Calculated properties

Nb3Se5Cl7 [P21/m] was studied in LAK, where its lattice constant a equals 7.958 Å, its lattice constant b equals 12.873 Å, its lattice constant c equals 8.157 Å and its cell angle β equals 106.71 degrees.
NaAlGe [P4/nmm] was studied in r²SCAN, where its volume equals 21.0 Å³/atom. In experiments on it, the volume is 21.46 Å³/atom (diffraction).
alpha-WC was studied in PBE, where its longitudinal speed of sound equals 7.02 km/s, its transverse speed of sound equals 4.27 km/s and its Debye temperature equals 638 K. Measurements on it find a longitudinal speed of sound of 7.18 km/s (ceramic, 98.5% dense, sound velocity measurement), a transverse speed of sound of 4.3 km/s (ceramic, hot-pressed, 2.8 wt% W2C, about 1% porosity) and a Debye temperature of 453 K.
Within PBE+D3, tetragonal WSi2 [I4/mmm] is found to have an isotropic shear modulus of 206 GPa, an isotropic Young's modulus of 478 GPa, an isotropic Poisson's ratio of 0.162, an elastic constant C11 of 448 GPa, an elastic constant C12 of 128 GPa and an elastic constant C13 of 100 GPa. Experimentally, it has a shear modulus of 204 GPa, a Young's modulus of 467.9 GPa, a Poisson's ratio of 0.14, a C11 of 442.8 GPa, a C12 of 121.7 GPa and a C13 of 81 GPa.
Within PBE+D3, CsCl-type CoAl is found to have a spin moment of Co of 0.00 μB.
Within PBEsol, chalcopyrite AgGaSe$_{2}$ [No. 122] is found to have a volume of 24.3 Å³/atom. When AgGaSe2 (I-42d) is measured, the volume is 24.42 Å³/atom (diffraction).
alamosite (PbSiO$_{3}$) was studied in HSEsol, where its theoretical least direct gap equals 4.20 eV.
Within B3LYP, Ru2TiSi [Fm-3m] is found to have a theoretical least direct gap of 1.47 eV.
Within HSE06, O21 Pb4 Se6 V2 [No. 43] is found to have a theoretical band gap of 3.78 eV.
half-Heusler TiPtSn [F-43m] was studied in r2SCANh, where its lattice constant a equals 6.170 Å. As measured, TiPtSn (F-43m) has a = 6.16 Å (diffraction).
Within r²SCAN, GdRh [Pm-3m] is found to have a cohesive energy of 5.51 eV per atom.
Ga3 Sc5 [No. 193] was studied in revPBE+D3, where its lattice constant a equals 7.991 Å and its lattice constant c equals 5.786 Å. Experiment gives it a = 8.067, c = 6.036 Å (Si3Mn5 type).